First-principles data

orthorhombic BaO3Sn (space group Imma), -0.8% uniaxial strain along [001] | HSE06@PBE | calculated Eg: 2.60 eV [experiment: unstrained BaO3Sn (cubic perovskite, Pm-3m): band gap 3.17 eV (single crystal, 5 K, optical absorption)]
monoclinic Ga2In2P3Sb (space group Cm) | PET-OMat-S (machine-learned potential) | bulk modulus: 56 GPa
orthorhombic CaO3Ti (space group Cmcm) | DFT-r2SCAN | heat of formation: -3.48 eV per atom [experiment: CaO3Ti (Pnma): formation enthalpy -1661 kJ/mol (298 K, Kubaschewski's thermochemical tables)]
GaAlB2N4 (space group Cm), +1.2% biaxial strain in the (001) plane | HSE06@PBE | calculated Eg: 5.41 eV
tetragonal BaCaMoO8W (space group I-4) | DFT-PBEsol (remark: doubtful) | directionally averaged hole effective mass (harmonic mean): 2.553 m0
cubic NbO3Sr, -1.5% uniaxial strain along [110] | WC (remark: doubtful) | N(E) within ~0.2 eV of EF: 0.246 states/eV per atom
CrMn2Se3 (space group C2/m) | DFT-PBEsol | mass density: 6.481 g/cm3 | average nearest-neighbor distance: 2.552 Å | length of lattice vector a: 18.84 Å | b-axis length: 3.637 Å | unit-cell parameter c: 5.964 Å | β (conventional cell): 90.02 deg
cubic Ca3NSb (space group Pm-3m) | MACE-MPA-0 (machine-learned potential) | G_VRH: 44.26 GPa | aggregate Young's modulus Y (VRH): 106.3 GPa | elastic tensor component C11: 112.4 GPa | elastic tensor component C12: 32.83 GPa | elastic tensor component C44: 47.54 GPa | Poisson's ratio from the Hill-averaged bulk and shear moduli: 0.201